At the rVV10 level, a sheet of MoWTe4 (space group C2/m) (2 layers) shows a calculated smallest direct gap of 0.967 eV.
At the PBEsol+D3 level, 1T-SnSe₂ (space group P-3m1) shows a calculated smallest direct gap of 0.502 eV. In experiments on it, the smallest direct gap is 1.62 eV (CdI2 type, single crystal, 300 K, forbidden direct transitions, optical absorption edge).
At the PBEsol level, a (110)-oriented surface of CaCl₂ (space group Fm-3m) (11.7 Å film) shows a calculated smallest direct gap of 4.489 eV. Measurements on bulk CaCl2 (Pnnm) find a band gap of 10.5 eV (single crystal, XPS and quantum yield).
At the GLLB-SC level, a (110)-oriented surface of ZnTe (17.5 Å film) shows a calculated smallest direct gap of 2.295 eV. As measured, bulk ZnTe (F-43m) has a band gap of 2.39 eV (2 K).
At the PBEsol level, a (100)-oriented surface of GaAlWO₆ (space group P-42₁m) (4.6 Å film) shows a calculated smallest direct gap of 2.374 eV.
At the PBE0@PBE level, a (001)-oriented surface of ZrSnO₄ (space group I4₁/amd) (3.4 Å film) shows a calculated smallest direct gap of 2.326 eV.
At the HSEsol level, SnGeSe₂ (space group Pmc2₁) shows a calculated smallest direct gap of 1.391 eV.
At the PBEsol level, a (11-20)-oriented surface of wurtzite AlP (space group P6₃mc) (7.7 Å film) shows a calculated smallest direct gap of 1.802 eV. When bulk AlP (zincblende, F-43m) is measured, the smallest direct gap is 3.62 eV (300 K, excitonic gap, photoluminescence).
According to HSE06, the (010) surface of Zn2CdHg3Te6 (space group Cm) (13.4 Å film) has a calculated smallest direct gap of 1.617 eV.
According to HSE06@PBE, the (010) surface of β-TaNO (space group P21/c) (10.1 Å film) has a calculated smallest direct gap of 1.690 eV. When bulk TaNO (P21/c) is measured, the smallest direct gap is 2.67 eV (powder, optical).
At the HSE06 level, a (11-20)-oriented surface of TiSiC₂ (space group P3m1) (8.0 Å film) shows a calculated smallest direct gap of 1.628 eV.
At the HSE06+D3(BJ) level, K₂Pb₂Si₂O₇ (space group P-3) shows a calculated smallest direct gap of 4.422 eV.
At the PBE level, YNbO₄ (space group P2₁) shows a calculated smallest direct gap of 2.870 eV. Measurements on YNbO4 (monoclinic fergusonite, C2/c) find a band gap of 4.56 eV (powder, 300 K, diffuse reflectance).
At the HSE06@PBE level, the (001) surface of rock-salt ZnO (space group Fm-3m) (10.7 Å film) shows a calculated smallest direct gap of 3.771 eV. When bulk ZnO (wurtzite, P63mc) is measured, the band gap is 3.2 eV.
According to HSE06@PBE, the (110) surface of HfSnS4 (space group Imma) (7.7 Å film) has a calculated smallest direct gap of 1.806 eV.
According to HSE06@PBE, a (10-10)-oriented surface of 2H-SiGe (13.5 Å film, hydrogen-capped) has a calculated smallest direct gap of 1.339 eV.